According to HSE06@PBE, carbon dioxide (CO$_2$) (P6$_2$22) has a calculated E$_g$ (direct) of 8.581 eV.

At the revPBE+D3 level, Sb2S3 (R-3m) shows a calculated E$_g$ (direct) of 0.253 eV. Measurements on Sb2S3 (Pnma) find a smallest direct gap of 1.72 eV (single crystal, optical absorption).

At the r²SCAN+D4 level, In$_2$Ga$_2$SSe$_3$ (P3m1) (+1.5% uniaxial strain parallel to [1$\bar{1}$00]) shows a calculated E$_g$ (direct) of 0.841 eV.

According to HSE06@PBE, monoclinic Zn2AsBr (P2, monoclinic) (+1.6% biaxial strain in the (001) plane, other dimensions held) has a calculated E$_g$ (direct) of 1.175 eV.

According to HSE06, hafnium zirconate (HfZrO$_4$) (Pc) (P = 7.5 GPa) has a calculated E$_g$ (direct) of 5.886 eV.

At the GW (G0W0 from PBE) level, wurtzite zinc monosulfide (ε$_{biax}$ = -1% in the (0001) plane) shows a calculated E$_g$ (direct) of 3.238 eV. In the lab, unstrained ZnS (2H, P63mc) shows a band gap of 3.91 eV (2 K, gap at Gamma).

According to LDA, WMoS$_2$Se$_2$ (P3m1) (ε$_{biax}$ = +3% in the (0001) plane) has a calculated E$_g$ (direct) of 1.151 eV. In the lab, WMoS2Se2 (alloy, P63/mmc) shows an optical gap of 1.74 eV (nanostructure, UV-Vis absorbance).

According to HSE06@PBE, BaAl$_2$HfO$_6$ (P4/mmm) has a calculated E$_g$ (direct) of 4.324 eV.